Simulation summary

With r²SCAN, we obtain for a neutral missing nitrogen atom in MnTiN$_{2}$ [R$\bar{3}$m, #166] (N-rich) an energy of formation of 0.6 eV.

With r²SCAN, we obtain for CaThPa$_{2}$O$_{8}$ [P4/mmm, #123] a volume per atom of 13 A^3/atom.

Calculations on La$_{2}$NiIrO$_{6}$ [P2$_{1}$/c, #14] with r²SCAN+U yield a heat of formation of -2.5 eV atom⁻¹.

Calculations on Co$_{2}$AlB$_{2}$ [Pmmm, #47] with r²SCAN (remark: the magnetic order is undecided) yield a maximum magnetic moment on an individual atom of 0.86 Bohr magnetons, a spontaneous magnetization of 0.26 T, a Fermi-level spin polarization magnitude of 14 % and a FM stabilisation energy against the most favourable competing order of 3 meV per magnetic atom.

With HSEsol, we obtain for Sr$_{7}$AuSc$_{16}$Se$_{32}$ [C2/m, #12] a heat of formation of -1.9 eV atom⁻¹.

With r²SCANh, we obtain for CuSc$_{31}$Se$_{32}$S$_{16}$ [C2/m, #12] a calculated band gap of 1.0 eV.

With r²SCAN, we obtain for ZrNbFe$_{3}$Rh [P$\bar{6}$m2, #187] a ρ$_{calc}$ of 8.53 g/cc, an E$_{coh}$ of 5.47 eV atom⁻¹ and a N(E$_{F}$) of 0.643 per eV per atom.

Calculations on nickel monoboride(110) surface [I4$_{1}$/amd, #141] (non-spin-polarized) with r²SCAN yield a WF of 5.3 eV.

With r²SCAN, we obtain for Cs3Zn3As2P [Cmcm] a heat of formation of -0.6 eV atom⁻¹.

With r²SCAN, we obtain for RuPtGa$_{3}$ [I4mm, #107] a total magnetic moment per atom of 0.0 μB/atom.

Calculations on hydrogen at an interstitial site in SrNi$_{3}$Rh$_{3}$As$_{4}$ [P$\bar{6}$m2, #187] with LDA yield a binding energy E$_{b}$ of one inserted H atom of -0.56 eV, a volume change on inserting one H atom of 4.0 Å3 and a net cell magnetic moment change ΔM for one added H atom of 0.00 Bohr magnetons.

Calculations on SrZr$_{2}$ON$_{2}$ [P$\bar{3}$m1, #164] with r²SCAN yield a heat of formation of -1.9 eV atom⁻¹.

Calculations on Hg$_{2}$ZnSe$_{3}$ [Cc, #9] with HSE06 yield a calculated minimum direct energy gap of 0.57 eV and a calculated band gap including spin-orbit coupling of 0.46 eV.

With r²SCAN, we obtain for La$_{4}$Hf$_{3}$O$_{12}$(02$\bar{1}$) surface [P$\bar{1}$, #2] an E$_{vac}$ − E$_{VBM}$ (semilocal DFT) of 5.94 eV and a semi-local DFT electron affinity (EA) of 1.37 eV.

With r²SCAN+rVV10, we obtain for K$_{8}$Ag$_{8}$Mg$_{8}$HfSn$_{7}$O$_{32}$(102) surface [P1, #1] a surface energy per unit area of 0.9 J m⁻².

Calculations on Zr$_{4}$SnB$_{2}$N$_{2}$(10$\bar{1}$0) surface [P6$_{3}$mc, #186] with r²SCAN yield a WF of 3.5 eV.

With HSE06, we obtain for KNdTe2 [R-3m] a volume per atom of 38 A^3/atom. In experiments on it, the volume is 36.97 Å³/atom (diffraction).

Calculations on Pd15As2 [P-1] (no spin) with r²SCAN yield a ρ$_{calc}$ of 11.13 g/cc, an E$_{coh}$ of 4.12 eV atom⁻¹ and a N(E$_{F}$) of 0.502 per eV per atom.

Calculations on Rb$_{2}$NaTmF$_{6}$ [I4/m, #87] with r²SCAN yield a ρ$_{calc}$ of 4.72 g/cc and an energy relative to competing phases of -14 meV per atom.

Calculations on Cd3Sn [Pm-3m] with r²SCAN yield a modulus of rigidity of 4 GPa and a modulus of elasticity in tension of 11 GPa.

Calculations on MnRhB$_{2}$ [Amm2, #38] with r²SCAN yield a total magnetic moment per atom of 0.8 μB/atom.

Calculations on ZrSnSeS$_{2}$ [Pnma, #62] with HSE06 yield a calculated minimum direct energy gap of 1.43 eV.

With r²SCAN, we obtain for Ba$_{3}$AcAl$_{8}$ [Pmma, #51] a total magnetic moment per atom of 0.0 μB/atom.

With r²SCAN+rVV10, we obtain for marcasite-type cobalt diselenide a maximum magnetic moment on an individual atom of 1.11 Bohr magnetons, a spontaneous magnetization of 0.23 T, a Fermi-level spin polarization magnitude of 100 % and a FM stabilisation energy against the most favourable competing order of 70 meV per magnetic atom.